Computed values

With vdW-DF3-opt2, we obtain for Ag1 F2 Na1 [Pmma, No. 51] an atomic volume of 14.1 Å^3/atom.
With DFT-HSE06, we obtain for lanthanum gallate [Imma, No. 74] an atomic volume of 11.8 Å^3/atom. Experimentally, LaGaO3 (Pnma) has a volume of 11.74 Å³/atom (diffraction).
Calculations on Cr1 Ge1 V6 [Pm-3, No. 200] with MACE-MPA-0 (machine-learned potential) yield an atomic volume of 12.9 Å^3/atom.
With DFT-PBEsol, we obtain for Hf5Ir [Cmmm] (at 4 GPa) an atomic volume of 18.9 Å^3/atom.
With DFT-PBEsol, we obtain for As2 Be1 [C2/c, No. 15] (P = 4 GPa) an atomic volume of 17.9 Å^3/atom.
Calculations on Cr1 F6 Hf1 [I4/mmm, No. 139] with SevenNet-0 (machine-learned potential) yield an atomic volume of 17.8 Å^3/atom.
With SevenNet-0 (machine-learned potential), we obtain for As1 B3 In1 P3 [Cm, No. 8] an atomic volume of 14.8 Å^3/atom.
Calculations on Au2 In1 Sb1 [P21/m, No. 11] (ordered, space group P21/m, 60% unlike pairs) with MACE-MPA-0 (machine-learned potential) (remark: doubtful: it relaxed to a cell whose proportions differ from the given one's by over 8%) yield an atomic volume of 22.7 Å^3/atom.